Computed values

[r²SCAN+rVV10] Tl2PbCl4 (thallium lead chloride) (space group I-42d, no. 122): mass per unit volume = 6.49 g/cm³, energy relative to competing phases = 27 meV/atom, cohesive energy (E_coh) = 3.17 eV/atom
[r²SCAN+rVV10] Rb2ThBr6 (rubidium thorium bromide) (space group Fm-3m, no. 225): mean atomic volume = 36.7 Å^3/atom
[GGA-PBE] TiNBr (space group Pmmn, no. 59): mean atomic volume = 21.1 Å^3/atom [expt.: volume = 18.26 Å³/atom (diffraction)]
[HSE] ordered LiInSn0.5Si0.5 (space group I-42d, no. 122): calculated smallest direct gap = 0.41 eV
[GGA-PBE] ZrReSi (zirconium rhenium silicide) (space group I4/mmm, no. 139): calculated energy gap = 0.00 eV
[r²SCAN] Al4CO4 (space group Cc, no. 9): heat of formation = -2.49 eV/atom [expt.: Al4CO4 (phase not stated): formation enthalpy = -557.8 kcal/mol (298 K, critically assessed value)]
[r²SCAN] LaYSe2 (space group R-3m): G-modulus = 35 GPa, modulus of elasticity in tension = 92 GPa
[r²SCAN] NiGa2 (space group Fm-3m), no spin: G-modulus = 43 GPa, modulus of elasticity in tension = 115 GPa
[r²SCAN] CrFeAs2 (chromium iron arsenide) (space group P2_1/m, no. 11): mass per unit volume = 6.90 g/cm³, energy relative to competing phases = 56 meV/atom, cohesive energy (E_coh) = 3.67 eV/atom, density of states at the Fermi level = 0.52 per eV per atom
[r²SCAN+rVV10] Rb2BaI4 (rubidium barium iodide) (space group I-42d, no. 122): heat of formation = -1.88 eV/atom
[GGA-PBE] LiSrAs (lithium strontium arsenide) (space group Pnma, no. 62): calculated energy gap = 1.13 eV
[HSE] AcRa2SbO6 (space group P6_3mc, no. 186): heat of formation = -2.46 eV/atom
[GGA-PBE] LaIr2SnSi (lanthanum iridium tin silicide) (space group P4/nmm, no. 129): total magnetic moment per atom = 0.00 μ_B/atom
[r²SCAN] La2RuSn2 intermetallic (space group C2/m, no. 12): total magnetic moment per atom = 0.09 μ_B/atom
[r²SCAN] TaRuGe (tantalum ruthenium germanide) (space group F-43m, no. 216): mean atomic volume = 17.6 Å^3/atom
[r²SCAN] Rb2LiInF6 (rubidium lithium indium fluoride) (space group Fm-3m, no. 225): mean atomic volume = 14.7 Å^3/atom
[HSE] defect chalcopyrite Ga2CdS4 (space group I-4, no. 82): calculated energy gap = 3.31 eV [expt.: band gap = 3.54 eV (photoconductivity response)]
[GGA-PBE] TlAg5Se3 (thallium silver selenide) (space group Cmcm, no. 63): heat of formation = -0.12 eV/atom
[r²SCAN] Mn4FeH (manganese iron hydride) (space group I4/m, no. 87): calculated energy gap = 0.00 eV
[r²SCAN] BaCoO2 (space group Cmce): total magnetic moment per atom = 0.00 μ_B/atom
[r²SCAN] Li4PtN2 (lithium platinum nitride) (space group Immm, no. 71): heat of formation = -0.40 eV/atom
[r²SCAN] Mn3Rh5Sb2 (manganese rhodium antimonide) (space group R-3m, no. 166): mass per unit volume = 10.08 g/cm³, energy relative to competing phases = 23 meV/atom, cohesive energy (E_coh) = 4.70 eV/atom, density of states at the Fermi level = 0.30 per eV per atom
[r²SCAN+U] CdFeF4 (cadmium iron fluoride) (space group P2/c, no. 13): heat of formation = -2.50 eV/atom
[r²SCAN+rVV10] RuTiSrNaO6 (space group I-4, no. 82): mass per unit volume = 5.17 g/cm³, energy relative to competing phases = 6 meV/atom, cohesive energy (E_coh) = 5.65 eV/atom